With PBE, we obtain for a sheet of WNbS₄ a density of states within about 0.2 eV of the Fermi energy of 0.446 states/eV per atom.
Calculations on monoclinic TiNbVSi₆ (P2) with PET-OMat-S (machine-learned potential) (remark: without LO-TO splitting) yield a highest optical phonon frequency at Γ of 408 cm^-1.
With PW91, we obtain for hexagonal TaNbCN (P6̄) an average volume per atom of 12.1 Å^3/atom.
With r2SCAN, we obtain for cubic ordered Zr₀.₅Ti₀.₅Ir₂ (F4̄3m) (at 20 GPa) a density of states within about 0.2 eV of the Fermi energy of 0.957 states/eV per atom.
Calculations on cubic CuNi₄GaSe₈ (F4̄3m) (+0.75% biaxial strain in the (110) plane) with PBEsol yield an average volume per atom of 18.4 Å^3/atom.
With PBE+D3(BJ), we obtain for monoclinic ordered MoS₁.₂₅Se₀.₇₅ (Pm) (+1.6% biaxial strain in the (001) plane) an average volume per atom of 18.7 Å^3/atom.
With PBEsol, we obtain for orthorhombic Mg₄SSeTe₂ (Aem2) an energy difference ΔE with respect to the Pmm2 ordered configuration of -15.26 meV per atom.
Calculations on orthorhombic ordered Ge₀.₅Si₀.₅O₂ (Cmmm) (-2% uniaxial strain along [100]) with PBE yield a strain energy of 5.408 meV per atom and a uniaxial stress (tension positive) of -9.544 GPa.
Calculations on orthorhombic Ag₁₂Sn₃Sb (Pmm2) with PBEsol yield a density of states within about 0.4 eV of the Fermi energy of 0.242 states/eV per atom.
With PET-OMAD-S (machine-learned potential), we obtain for TaNb3Bi4 (Pmm2) a formation energy from the elements of 0.29 eV per atom.
Calculations on monoclinic GeCSi₁₀ (Cm) (+3.38% shear strain between [010] and [001]) with r²SCANh yield a calculated energy gap of 0.51 eV.
With PBEsol, we obtain for a sheet of BiAsTa₂O₄S₄ (on the lattice of BiPTa2O4S4) a calculated Eg^dir of 2.147 eV.
Calculations on cubic CuRu (Pm3̄m) with PBE yield a calculated energy gap of 0.00 eV.
Calculations on trigonal ordered Ga₀.₅Al₀.₅As (P3m1) with GFN1-xTB (tight binding) yield a shear modulus (VRH average) of 29.42 GPa, an E_VRH of 76.10 GPa, an elastic stiffness coefficient c11 of 104.6 GPa, an elastic stiffness coefficient c12 of 46.39 GPa, an elastic stiffness coefficient c13 of 31.64 GPa and an elastic stiffness coefficient c33 of 124.1 GPa.
With SCAN, we obtain for CrFeZnTl (P4mm) (remark: not the ground state) a net magnetization of 1.58 μ_B/atom.
Calculations on tetragonal barium indium niobate (Ba₂InNbO₆) (P4/mmm) (+3% biaxial strain in the (001) plane, other dimensions held) with PBEsol yield a softest optical mode frequency at q = 0 (negative if unstable) of -305.2 cm^-1.
With PBEsol, we obtain for L21 ZnCo₂Ge a density of states within about 0.2 eV of the Fermi energy of 0.648 states/eV per atom, a mean Fermi speed of 2.663 10⁵ m/s, a spin polarization near the Fermi level of 21.08 %, a max. atomic spin moment ms of 0.099 Bohr magnetons, a direction-averaged Drude plasma frequency of 4.248 eV and a direction-averaged resistivity scaling figure of merit (ρ0λ) of 11.80 10⁻¹⁶ Ω m².
Calculations on trigonal Cs₂CuInCl₆ (P3̄m1) with r2SCAN yield a calculated energy gap of 1.44 eV.
With rVV10, we obtain for trigonal GeBi₄Te₇ (P3̄m1) (-0.75% uniaxial strain along [1-100]) a strain energy of 0.290 meV per atom and a uniaxial stress (tension positive) of -0.363 GPa.
Calculations on Ti2Ru4IrAl3 (P4mm) (-0.8% biaxial strain in the (001) plane) with PBEsol yield a cell length a of 2.991 Å, a c of 15.06 Å, a mass density of 9.525 g/cm³, a mean nearest-neighbour (NN) spacing of 2.578 Å, a shortest Ru–neighbor distance in the first coordination shell of 2.552 Å and a longest Ru bond length in the first coordination shell of 2.616 Å.
With PBEsol, we obtain for Pb2ZrTiO6 (P4/mcc) a mass density of 8.286 g/cm³, a mean nearest-neighbour (NN) spacing of 2.118 Å, a cell length a of 5.639 Å and a c of 8.187 Å.
Calculations on monoclinic yttrium orthoniobate (YNbO₄) (P2/c) with MACE-MPA-0 (machine-learned potential) yield an average volume per atom of 12.7 Å^3/atom. In experiments on YNbO4 (C2/c), the volume is 12.36 Å³/atom (diffraction).
With GFN1-xTB (tight binding), we obtain for monoclinic ordered Ga₁.₅Al₀.₅O₃ (Cm) (-2.25% biaxial strain in the (010) plane, other dimensions held) a strain energy of 10.58 meV per atom and a half-trace of the in-plane stress tensor (compression negative) of -7.139 GPa.
With GFN1-xTB (tight binding), we obtain for trigonal ordered Ge₀.₅Si₀.₅C (P3m1) (P3m1 order with 38% unlike pairs) an average volume per atom of 11.8 Å^3/atom.